DFT results

Formula, Symmetry, Case, Theory, Remark, Highest phonon wavenumber at q = 0 (without LO–TO splitting) [cm⁻¹], observed
InRu₂Y₃, P4/mmm, under biaxial strain of -1% in the (110) plane, PBEsol, without LO-TO splitting, 221, -
hexagonal-diamond Ge, P63/mmc, -, Tersoff (force field), without LO-TO splitting, 330, "highest zone-centre phonon 299 cm⁻¹ (4-layer polytype, powder, Raman)"
Bi₂Sr₃O₈, R-3m, -, r2SCAN, without LO-TO splitting, 731, -
Hg₄SSeTe₂, Amm2, -, LDA, without LO-TO splitting, 237, -
Sn₃ScC₃N, Pm, in the GaSn₃C₃N lattice, HSE06, without LO-TO splitting, 724, -
Ru2Pt, P-6m2, -, PBEsol, without LO-TO splitting, 286, -
GaMoNbSc, P4mm, under biaxial strain of +1% in the (110) plane, r2SCAN, without LO-TO splitting, 264, -
PdY, Cmcm, -, r2SCAN, without LO-TO splitting, 168, -
InAl3Te4, P63mc, -, PET-MAD-S 1.6+D3(BJ) (machine-learned potential), without LO-TO splitting, 439, -
Cd₂STe, Pmn2₁, -, Stillinger-Weber (force field), without LO-TO splitting, 358, -
ScLuTe₂BrCl, Pmm2, under biaxial strain of -3% in the (001) plane, HSE06+D3, without LO-TO splitting, 293, -
Sc₄PAs₃, Cmmm, -1.5% uniaxial deformation along [010], r2SCAN, without LO-TO splitting, 311, -
LaHf2Cd3In6, C2/m, -, PBEsol, without LO-TO splitting, 190, -
Ca₂N₂F, C2/c, -, HSE06, without LO-TO splitting, 1296, -
In₂LiAsTe₂, I-4m2, -, BEEF-vdW, without LO-TO splitting, 335, -
In2Te, R-3m, -, MACE-MPA-0 (machine-learned potential), without LO-TO splitting, 110, -
Mg3SnTe4, P4/mmm, -, HSE06, without LO-TO splitting, 207, -
YSc₅N₆, P2/m, -, PBEsol, without LO-TO splitting, 647, -
α-PbO2-type GeO₂, -, under biaxial strain of +0.75% in the (001) plane, r2SCAN, without LO-TO splitting, 806, "unstrained GeO2 (rutile-type, P42/mnm): highest zone-centre phonon 873 cm⁻¹ (300 K, micro-Raman spectroscopy)"
MgK₂H₃F, Immm, under 3 GPa, r²SCAN+D4, without LO-TO splitting, 1413, -
Pd₄Ba₄Te₃Se, Imm2, under biaxial strain of +1% in the (010) plane, r2SCAN, without LO-TO splitting, 149, -
B2 NiAl, Pm-3m, +1.5% shear strain between [110] and [001], HSE06, without LO-TO splitting, 302, -
Al₃GaP₃Sb, Cm, "-3% strain along the [010] axis, no transverse cell relaxation", r2SCAN, without LO-TO splitting, 437, -
MnV₃Ti₂, R-3m, -, HSE06, without LO-TO splitting, 358, -